First-principles data

Experiment gives CdO (Fm-3m) a zone-centre LO phonon of 527 cm⁻¹ (cubic). According to revPBE, B1 CdO (remark: the same as without the splitting, since it is a metal in revPBE) has a frequency of the highest optical mode at Γ with LO–TO splitting of 213 cm-1. In experiments on Cu2MgSiS4 (Pmn21), the band gap is 3.2 eV (orthorhombic). According to HSE06, wurtzite-stannite Cu2MgSiS4 (r2SCAN-optimized structure) has a calculated minimum direct band gap of 3.07 eV. In experiments on YTiO3 (Pnma), a = 5.69, b = 7.583, c = 5.318 Å (orthorhombic perovskite (GdFeO3-type), single crystal, 20 K, Pnma setting, synchrotron single-crystal X-ray diffraction, on the paper's own axes). At the PBE+D3 level, GdFeO3-type YTiO3 shows a unit cell dimension a of 5.678 Å, a unit cell dimension b of 7.612 Å and a length of lattice vector c of 5.289 Å. When K (Im-3m) is measured, the volume is 75.62 Å³/atom (diffraction). According to PBEsol, bcc K has a mean atomic volume of 70.8 Å^3/atom. According to PBEsol, NiNb2O6 [Pbcn] has a formation energy from the elements of -2.28 eV atom⁻¹. Experimentally, Ca3Al2Si3O12 (Ia-3d) has a refractive index of 1.74 (grossular, polycrystal, at 589 nm). At the HSEsol level, grossular (Ca3Al2Si3O12) (remark: of the electrons alone, at long wavelengths) shows an optical refractive index of 1.73 and an optical birefringence of 0.000. According to optB86b-vdW, Ti2InC MAX phase has a single-crystal elastic constant C33 of 256 GPa, a single-crystal elastic constant C44 of 90.3 GPa and a single-crystal elastic constant C66 of 112 GPa. According to PBE0, 7M weberite Ca2Ta2O7 has a calculated minimum direct band gap of 5.79 eV. At the LAK level, chalcopyrite AgGaTe2 (remark: without LO-TO splitting) shows an ω_max(Γ) of 193 cm-1. In experiments on Ti4O7 (P-1), the volume is 10.59 Å³/atom (diffraction). At the PET-OMat (a learned potential that was trained on PBE), at its own relaxed structure and not DFT's level, Ti4O7 [#2] shows a mean atomic volume of 10.8 Å^3/atom. In experiments on PrScO3 (Pnma), the volume is 13.01 Å³/atom (298 K, diffraction). According to BEEF-vdW, PrScO3 [#62] has a mean atomic volume of 13.5 Å^3/atom. When SnTe (Fm-3m) is measured, the formation enthalpy is -60.6 kJ/mol (give or take 0.043, at 298 K, by mass spectrometry of the vapour). According to rVV10, cubic SnTe has a formation energy from the elements of -0.31 eV atom⁻¹. When Co2MnSi (Fm-3m) is measured, a = 5.654 Å (L2_1 Heusler). At the r2SCAN+D4 level, Heusler Co2MnSi [Fm-3m] shows a unit cell dimension a of 5.569 Å. Measurements on B6P (R-3m) find a formation enthalpy of -129.7 kJ/mol (298 K, from white phosphorus; uncertainty up to 25 kcal/mol; assumed Debye temperature used, vapour equilibrium). According to r2SCAN+rVV10, B6P [#166] has a formation energy from the elements of -0.33 eV atom⁻¹. Measurements on Bi4Ge3O12 (I-43d) find a refractive index of 2.15 (undoped). At the r2SCAN0 level, Bi4Ge3O12 [#220] (remark: of the electrons alone, at long wavelengths) shows an optical refractive index of 1.93 and an optical birefringence of 0.000. At the HSEsol level, beryllonite (NaBePO4) shows a unit cell dimension a of 8.082 Å, a unit cell dimension b of 7.761 Å, a length of lattice vector c of 16.247 Å and a β of 119.76 degrees.